Computed values

Within PET-OMAD-S (machine-learned potential), AuAgZn6 (space group R-3m) is found to have a volume of 15 Å³/atom.
hexagonal close-packed titanium was studied in LDA, where its volume equals 16 Å³/atom. Measurements on Ti (P63/mmc) find a volume of 17.66 Å³/atom (diffraction).
PtK2C2 (space group P-3m1, no. 164) (under biaxial strain of +1% in the (0001) plane) was studied in PET-OMat-S+D3(BJ) (machine-learned potential), where its volume equals 24 Å³/atom.
ordered Hf0.75Zr0.25Se2 (space group P-42m, no. 111) was studied in AM05, where its volume equals 23 Å³/atom.
Within PBEsol, CuPt-ordered In0.5Ga0.5Sb (space group R3m, no. 160) (+1% [11-20] uniaxial strain) is found to have a volume of 32 Å³/atom.
ordered Sn0.5Si0.5O2 (space group C222_1, no. 20) was studied in SevenNet-l3i5+D3(BJ) (machine-learned potential), where its volume equals 15 Å³/atom.
TiPt6Si2 (space group P-6, no. 174) (under biaxial strain of -3% in the (0001) plane) was studied in PBE, where its volume equals 15 Å³/atom.
Within PBEsol, VNaO2 (space group C2/m, no. 12) is found to have a volume of 10 Å³/atom.